Computed values

| formula | space group | system | method | remark | result | experimental value |
|---|---|---|---|---|---|---|
| Al₃SrSi | I4mm | - | BLYP | - | theoretical energy gap 0.00 eV | - |
| SnSrF₆ | Fm3̄m | - | GGA-PBEsol | - | theoretical energy gap 5.71 eV | - |
| wulfenite (MoPbO₄) | I4₁/a | at 9 GPa | r²SCAN | - | lowest optical phonon frequency at Γ (imaginary shown as negative) 68.32 cm⁻¹; Tr(κL)/3 at room temperature 3.045 W/(m K); κph(300 K) perpendicular to the c axis 3.239 W/(m K); lattice thermal conductivity parallel to c (300 K) 2.657 W/(m K); average lattice thermal conductivity of the isotopically pure crystal at room temperature 3.053 W/(m K) | MoPbO4 (I41/a) at ambient pressure: thermal conductivity 1.5 W/(m K) (295 K, quoted from Pinnow et al.), thermal conductivity 1.5 W/(m K) (along c); MoPbO4 (scheelite, I41/a) at ambient pressure: thermal conductivity 1.5 W/(m K) (single crystal, 298 K) |
| Nb4Rh4SbP3 | P-43m | - | r²SCAN | - | formation energy -0.48 eV/atom | - |
| CdNaRbO₂ | C2/m | - | r2SCAN+D3(BJ) | - | ε(0) 10.9 | - |
| Sc2In2YN5 | C2/m | - | GGA-PBEsol | - | cell volume per atom 12.3 Å³/atom | - |
| PbAu₂BaTe₄ | I222 | - | rev-vdW-DF2 | without LO-TO splitting | ω_max(Γ) 164 cm⁻¹ | - |
| In₂Te₅(I) | Cc | - | HSE06+D3(BJ) | - | theoretical energy gap 1.25 eV | - |
| SnGe | P3m1 | (112̄0) plane strained biaxially by +1.5% | GGA-PBEsol | - | theoretical energy gap 0.00 eV | - |
| AuAg₂Pd₉ | P3̄m1 | - | r²SCAN | - | D(E) averaged from about 0.4 eV below to about 0.4 eV above EF 0.998 states/eV per atom; ω_max(Γ) of the simulation cell 207.2 cm⁻¹; energy of mixing ΔE_mix (reference states: Pd₃Ag and Pd₃Au, both in space group Pm3̄m) -2.877 meV per atom | - |
| Mo₂TiCN₂ | I4mm | - | GGA-PBEsol | - | D(E) averaged from about 0.2 eV below to about 0.2 eV above EF 0.381 states/eV per atom; direction-averaged ωp 4.923 eV; free-carrier plasma energy in the ab plane 5.857 eV; Drude plasma energy ħω_p along the c axis 2.030 eV; directionally averaged resistivity–mean free path product 11.03 10⁻¹⁶ Ω m²; ρ0λ within the basal plane 7.918 10⁻¹⁶ Ω m² | - |
| Cu₃Ge | Pm3̄m | - | rev-vdW-DF2 | - | theoretical energy gap 0.00 eV | - |
| In6Te3Se2S | P1 | - | rVV10 | - | hole eff. mass (directional harmonic avg.) 0.239 m0; G_VRH 13.99 GPa; isotropic Young's modulus in the Voigt–Reuss–Hill (VRH) scheme 35.44 GPa; ω_max(Γ) of the simulation cell 230.1 cm⁻¹; energy of mixing ΔE_mix (reference states: In₂TeSe and In₂TeS, both in space group Cm) -0.145 meV per atom; polycrystalline Poisson's ratio ν (Hill average) 0.267 | - |
| Rh₂Ba₂Si₅Ge | Amm2 | - | r²SCAN | - | formation energy -0.56 eV/atom | - |
| CoB | P6̄m2 | at the lattice parameters of RuB | DFT-LDA | - | net magnetic moment μ 0.00 μB/atom | - |
| AlWB₄ | P6/mmm | - | r²SCAN | - | lowest optical phonon frequency at Γ (imaginary shown as negative) 120.5 cm⁻¹ | - |
| ZnZr | Pnma | - | r2SCAN+SOC | - | cell volume per atom 18.6 Å³/atom | ZnZr (Pm-3m): volume 18.56 Å³/atom (diffraction) |
| SnGa₂SiSe₂ | R3m | - | r2SCAN+rVV10 | - | cell volume per atom 25.7 Å³/atom | - |
| LuLiSi₂O₆ | R3̄ | - | r2SCAN+D3(BJ)-ATM | - | CBM effective mass 0.62 m0 | - |
| RhSc₂Mg | P4mm | at 6 GPa | r²SCAN | - | lowest optical phonon frequency at Γ (imaginary shown as negative) 144.2 cm⁻¹ | - |
| AlNi₂Ti | P4/mmm | - | HSE | - | theoretical energy gap 0.00 eV | AlNi2Ti (Heusler, Fm-3m): band gap 0 eV (a metal, no gap) |
| Al₃PdCo₂ | P4/mmm | - | AM05 | - | cell volume per atom 12.2 Å³/atom | - |
| AlTa | Cmcm | - | GGA-PBEsol | - | mass per unit volume 10.55 g/cm^3; mean nearest-neighbor separation 2.654 angstrom; a-axis lattice constant 2.894 angstrom; cell length b 10.44 angstrom; c-axis lattice parameter 4.330 angstrom; average distance from the Al site to its 2 nearest neighbors 2.602 angstrom | - |
| SrAgSn | P63/mmc | - | HSE | - | theoretical energy gap 0.00 eV | - |